With WC, we obtain for Zn3Mg3S2Se4 [No. 8] (+1% strain applied along the [010] axis) a computed band gap of 2.03 eV.

Calculations on SnBi2CaO6 [No. 146] (+1% axial strain along [11-20] at fixed cross-section) with DFT (PBEsol) yield a computed band gap of 2.99 eV.

With DD-r²SCANH+SOC, we obtain for SrPbSn2O6 [R3] (-0.8% uniaxial strain along [0001]) a computed band gap of 4.34 eV.

Calculations on Rh2Cr [No. 12] with PBEsol+DMFT yield a computed band gap of 0.00 eV.

With DFT (r2SCAN), we obtain for Sc2S2Te [No. 71] a computed band gap of 1.12 eV.

With hybrid DFT (HSE06), we obtain for Pd2MgCu3 [P4/mmm] a computed band gap of 0.00 eV.

Calculations on ordered Sc0.5In0.5WN3 [No. 6] (under biaxial strain of -3% in the (100) plane, other dimensions fixed) with HSEsol yield a computed band gap of 2.48 eV.

Measurements on unstrained SnSe2 (P-3m1) find a band gap of 1.03 eV. With HSE06+D3, we obtain for 1T-SnSe2 (applied [11-20]–[1-100] shear of +4.5%) a computed band gap of 1.17 eV.

In experiments on Cu2ThK2S4 (C2/m) at ambient pressure, the band gap is 2.17 eV (optical measurement). Calculations on Cu2ThK2S4 [No. 12] (at 6 GPa) with DFT (r2SCAN) yield a computed band gap of 1.08 eV.

Calculations on Cd3Te2Cl2 [No. 199] with r²SCAN+D3(BJ) yield a computed band gap of 2.18 eV.

With r²SCAN+rVV10, we obtain for SnPb3STe3 [No. 160] (-1% strain applied along the [0001] axis) a computed band gap of 0.60 eV.

Calculations on SnTi3 [No. 223] with HSE12s+SOC yield a computed band gap of 0.00 eV.

Calculations on ZnMgCdSSe2 [No. 9] (+0.75% strain applied along the [010] axis) with DFT (r2SCAN) yield a computed band gap of 2.15 eV.

Calculations on ordered Sr0.75Ca0.25S [No. 123] with ωB97X yield a computed band gap of 8.13 eV.

Calculations on CdVO3 [Cmcm] with GW (G0W0@r²SCAN) yield a computed band gap of 1.80 eV.

With HSEsol, we obtain for ordered In0.5Ga0.5Te [No. 123] (at 6 GPa) a computed band gap of 0.00 eV.

With mBEEF, we obtain for ordered Ga0.75Al0.25P0.25Sb0.75 [No. 8] (+2% (010) biaxial strain) a computed band gap of 0.21 eV.

With hybrid DFT (HSE06), we obtain for SrFeCoSi2 [I-4m2] (+0.75% biaxial strain in the (001) plane) a computed band gap of 0.00 eV.

Calculations on orthorhombic Cu3Ge (+1% (010) biaxial strain) with MS1 yield a computed band gap of 0.00 eV.

Calculations on PtMo2S6 [No. 12] with rev-vdW-DF2 yield a computed band gap of 0.00 eV.

Calculations on Hg2SeTe [Pmm2] (on the lattice of Cd2SeTe) with DFT (PBEsol) yield a computed band gap of 0.00 eV.

Calculations on GaNaI4 [No. 82] with evGW0@r²SCAN yield a computed band gap of 5.64 eV.

Calculations on B7N4P3 [No. 119] with GW (G0W0@r²SCAN) yield a computed band gap of 1.73 eV.

With PBEsol+DMFT, we obtain for AlNb2Zr [No. 123] a computed band gap of 0.00 eV.